DFT results

Crystal	Symmetry	Case	Method	Remark	Average volume per atom [Å³/atom]	lab value
NiSi$_2$	Fm$\bar{3}$m	-	r2SCAN+rVV10	-	13	volume = 13.17 Å³/atom (diffraction)
Ruddlesden-Popper Ba$_2$SnO$_4$	I4/mmm	uniaxial [100] strain of +1.5%	MS1	-	17	unstrained Ba2SnO4 (I4/mmm): volume = 16.17 Å³/atom (diffraction)
Ga$_3$N$_2$As	P3m1	-2% biaxial strain parallel to (10$\bar{1}$0)	PET-MAD-S 1.6 (machine-learned potential)	-	14	-
AgSn$_3$	P4/mmm	-	DFT (PBEsol)	-	24	-
NbZrC	P3m1	-	DFT-LDA	-	15	-
ordered AlP$_{0.2}$As$_{0.2}$Sb$_{0.6}$	Imm2	at a pressure of 1 GPa	rev-vdW-DF2	-	26	-
BaZnSi	P$\bar{6}$m2	-	HSE12	-	27	BaZnSi (P63/mmc): volume = 26.90 Å³/atom (diffraction)
Cd3Zn2Te5	I-4m2	-	HSE06 hybrid DFT	-	33	-
AlB$_2$N$_3$	Imm2	uniaxial [010] strain of -1.5%	DFT (PBEsol)	-	7	-
h-BN	P6$_3$/mmc	at a pressure of 8 GPa	r2SCAN+rVV10	-	8	BN (P63/mmc) at ambient pressure: volume = 9.04 Å³/atom (diffraction)
ScHf$_3$C$_2$S$_2$	P3m1	-	DFT (PBEsol)	-	15	-
Lu$_2$Al$_2$GaN$_5$	R$\bar{3}$m	-	r2SCAN meta-GGA	-	11	-
B$_3$P$_2$Sb	P3m1	+1.5% biaxial strain parallel to (0001)	DFT (PBEsol)	-	14	-
SrMg$_2$As$_2$O$_8$	R$\bar{3}$	-	r2SCAN meta-GGA	-	12	-
Ni$_4$Au	C2/m	-	HSE06 hybrid DFT	doubtful: the cell isn't fully relaxed	13	-
TiS2	P21/c	-	DFT (PBEsol)	-	17	TiS2 (C2/m): volume = 39.12 Å³/atom (diffraction)
CdGa$_2$Se$_4$	P$\bar{4}$2m	-	DFT-LDA	-	25	CdGa2Se4 (I-4): volume = 25.28 Å³/atom (diffraction)
La$_2$SnSe	R$\bar{3}$m	-	optB88-vdW	-	33	-
Ag$_3$As$_{11}$	Cm	-1% biaxial strain parallel to (001)	r2SCAN meta-GGA	-	25	-
La$_2$Fe$_2$Al$_2$C	C2/m	+1.6% biaxial strain parallel to (001)	SevenNet-l3i5 (machine-learned potential)	-	19	-
Ga7PSb6	I-4m2	-	r2SCAN+SOC	-	27	-
Ta$_3$Ru	Fm$\bar{3}$m	-	r2SCAN+rVV10	-	17	-
AlAsSiSe	P3m1	-	r2SCAN+D3(BJ)	-	24	-
ordered Rb$_{0.5}$Na$_{0.5}$Mg$_{0.25}$Zn$_{0.75}$As	Fmm2	-	r2SCAN+D3(BJ)	-	24	-